Formula & Symmetry & Case & Method & Result & experiment \\
\hline
La$_2$Pd$_2$O$_5$ & P4$_2$/m & - & DFT (PBEsol) & average volume per atom 13.7 Å³/atom & volume = 14.05 Å³/atom (diffraction) \\
SrScPt$_2$Zn & I$\bar{4}$m2 & - & r2SCAN meta-GGA & heat of formation -0.97 eV/atom & - \\
NiSnF$_6$ & R$\bar{3}$ & at 5 gigapascals & HSE06 hybrid DFT & magnetic moment per atom 0.25 μB/atom & - \\
MgHfNiPd & Cmm2 & - & r2SCAN meta-GGA & calculated electronic band gap 0.00 eV & - \\
tungsten(VI) sulfide & P4/nmm & - & r2SCAN meta-GGA & maximum phonon frequency at Γ (simulation cell) 541.3 cm-1 & - \\
Al4PAs2Sb & I-4 & - & r2SCAN meta-GGA & heat of formation -0.54 eV/atom & - \\
VW2N3 & R32 & - & MS-PBEl & calculated electronic band gap 0.00 eV & - \\
Mg$_2$Ge$_4$S$_3$Se$_3$ & Cm & - & PET-OMAD-S (machine-learned potential) & heat of formation -0.59 eV/atom & - \\